TaNb$_{5}$Mo$_{4}$Rh$_{2}$ (space group #139) | DFT (PBEsol) | longitudinal sound speed in the polycrystalline material: 5.613 km/s | transverse elastic wave velocity in the polycrystal: 2.648 km/s | elastic-constant Debye temperature T$_{D}$: 351.3 K
Ta2NbAu6 (space group R-3m) | HSE06 hybrid DFT | longitudinal sound speed in the polycrystalline material: 4.118 km/s | transverse elastic wave velocity in the polycrystal: 2.026 km/s | elastic-constant Debye temperature T$_{D}$: 263.0 K
NaBeAs (space group P4/nmm) | PBEsol+D3(BJ) | longitudinal sound speed in the polycrystalline material: 5.390 km/s | transverse elastic wave velocity in the polycrystal: 3.192 km/s | elastic-constant Debye temperature T$_{D}$: 415.8 K
Pb3Si4Ge (space group Pm) | DFT (PBEsol) | longitudinal sound speed in the polycrystalline material: 3.547 km/s | transverse elastic wave velocity in the polycrystal: 1.767 km/s | elastic-constant Debye temperature T$_{D}$: 196.9 K
WCuAl (space group Imma) | DFT (PBEsol) | longitudinal sound speed in the polycrystalline material: 5.863 km/s | transverse elastic wave velocity in the polycrystal: 3.395 km/s | elastic-constant Debye temperature T$_{D}$: 474.4 K
rock salt tin selenide | DFT-LDA | longitudinal sound speed in the polycrystalline material: 4.087 km/s | transverse elastic wave velocity in the polycrystal: 2.260 km/s | elastic-constant Debye temperature T$_{D}$: 254.4 K [observed: SnSe (Pnma): transverse speed of sound 1.25 km/s (ultrasonic pulse echo), Debye temperature 142 K (300 K, from elastic constants, from measured mean sound velocity, ultrasonic pulse-echo); SnSe (α, Pnma): longitudinal speed of sound 2717 m/s]
RhCuAg$_{4}$ (space group #47) | HSE06 hybrid DFT | longitudinal sound speed in the polycrystalline material: 3.825 km/s | transverse elastic wave velocity in the polycrystal: 1.774 km/s | elastic-constant Debye temperature T$_{D}$: 235.2 K
YScCuAg (space group #216) | PET-OMat-S (machine-learned potential) | longitudinal sound speed in the polycrystalline material: 4.045 km/s | transverse elastic wave velocity in the polycrystal: 1.845 km/s | elastic-constant Debye temperature T$_{D}$: 225.3 K
LiZrRhSi (space group #216) | PET-MAD-S 1.6 (machine-learned potential) | longitudinal sound speed in the polycrystalline material: 5.659 km/s | transverse elastic wave velocity in the polycrystal: 2.884 km/s | elastic-constant Debye temperature T$_{D}$: 393.0 K
BaSrIr$_{2}$Ge$_{6}$ (space group #38) | DFT (PBEsol) | longitudinal sound speed in the polycrystalline material: 4.301 km/s | transverse elastic wave velocity in the polycrystal: 2.366 km/s | elastic-constant Debye temperature T$_{D}$: 287.7 K
CaMgSe$_{2}$ (space group #160) | DFT (PBEsol) | longitudinal sound speed in the polycrystalline material: 4.972 km/s | transverse elastic wave velocity in the polycrystal: 2.831 km/s | elastic-constant Debye temperature T$_{D}$: 330.2 K
NaCaCdBi (space group F-43m) | DFT (PBEsol) | longitudinal sound speed in the polycrystalline material: 3.192 km/s | transverse elastic wave velocity in the polycrystal: 1.881 km/s | elastic-constant Debye temperature T$_{D}$: 205.9 K
Na$_{2}$CdSnSeS$_{3}$ (space group #1) | DFT (PBEsol) | longitudinal sound speed in the polycrystalline material: 3.238 km/s | transverse elastic wave velocity in the polycrystal: 1.466 km/s | elastic-constant Debye temperature T$_{D}$: 163.8 K
Sr$_{2}$PdSn$_{3}$ (space group #8) | DFT (PBEsol) | longitudinal sound speed in the polycrystalline material: 3.683 km/s | transverse elastic wave velocity in the polycrystal: 2.041 km/s | elastic-constant Debye temperature T$_{D}$: 226.3 K
YPd$_{4}$Ag (space group #216) | PET-OMat-S (machine-learned potential) | longitudinal sound speed in the polycrystalline material: 4.354 km/s | transverse elastic wave velocity in the polycrystal: 2.169 km/s | elastic-constant Debye temperature T$_{D}$: 277.0 K
CuAg$_{3}$In$_{2}$ (space group #1) | DFT (PBEsol) | longitudinal sound speed in the polycrystalline material: 3.732 km/s | transverse elastic wave velocity in the polycrystal: 1.672 km/s | elastic-constant Debye temperature T$_{D}$: 216.7 K
Rb$_{2}$I$_{2}$Br$_{3}$Cl (space group #160) | DFT (PBEsol) | longitudinal sound speed in the polycrystalline material: 1.967 km/s | transverse elastic wave velocity in the polycrystal: 0.987 km/s | elastic-constant Debye temperature T$_{D}$: 100.2 K
TlInTi$_{2}$O$_{7}$ (space group #5) | DFT (PBEsol) | longitudinal sound speed in the polycrystalline material: 5.515 km/s | transverse elastic wave velocity in the polycrystal: 2.536 km/s | elastic-constant Debye temperature T$_{D}$: 352.3 K
Ga$_{4}$AlAs$_{5}$ (space group #82) | HISS | longitudinal sound speed in the polycrystalline material: 5.446 km/s | transverse elastic wave velocity in the polycrystal: 3.210 km/s | elastic-constant Debye temperature T$_{D}$: 375.2 K
magnesium silver antimonide (space group #216) | PET-OMAD-S (machine-learned potential) | longitudinal sound speed in the polycrystalline material: 3.628 km/s | transverse elastic wave velocity in the polycrystal: 1.558 km/s | elastic-constant Debye temperature T$_{D}$: 185.5 K [observed: MgAgSb (I-4c2): transverse speed of sound 1.715 km/s; MgAgSb (phase not stated): longitudinal speed of sound 3708 m/s (polycrystal)]
TaZrMn4 (space group F-43m) | SevenNet-l3i5 (machine-learned potential) | longitudinal sound speed in the polycrystalline material: 4.796 km/s | transverse elastic wave velocity in the polycrystal: 1.833 km/s | elastic-constant Debye temperature T$_{D}$: 256.9 K
Al (space group Fm-3m) | DFT (PBEsol) (remark: doubtful) | longitudinal sound speed in the polycrystalline material: 6.658 km/s | transverse elastic wave velocity in the polycrystal: 3.325 km/s | elastic-constant Debye temperature T$_{D}$: 438.4 K [observed: longitudinal speed of sound 6374 m/s, or 6.374 km/s (isotropic, derived from tabulated elastic moduli), transverse speed of sound 3.08 km/s (293 K, isotropic solid), Debye temperature 395 K (approximate value)]
iridium (space group #166) | r2SCAN meta-GGA | longitudinal sound speed in the polycrystalline material: 5.287 km/s | transverse elastic wave velocity in the polycrystal: 2.878 km/s | elastic-constant Debye temperature T$_{D}$: 393.4 K [observed: Ir (Fm-3m): longitudinal speed of sound 5285 m/s (polycrystal, 293 K); Ir (fcc, Fm-3m): transverse speed of sound 3050 m/s, or 3.05 km/s, Debye temperature 425 K (0 K)]
TiPd$_{7}$ (space group #225) | EAM (force field) | longitudinal sound speed in the polycrystalline material: 4.486 km/s | transverse elastic wave velocity in the polycrystal: 1.919 km/s | elastic-constant Debye temperature T$_{D}$: 260.5 K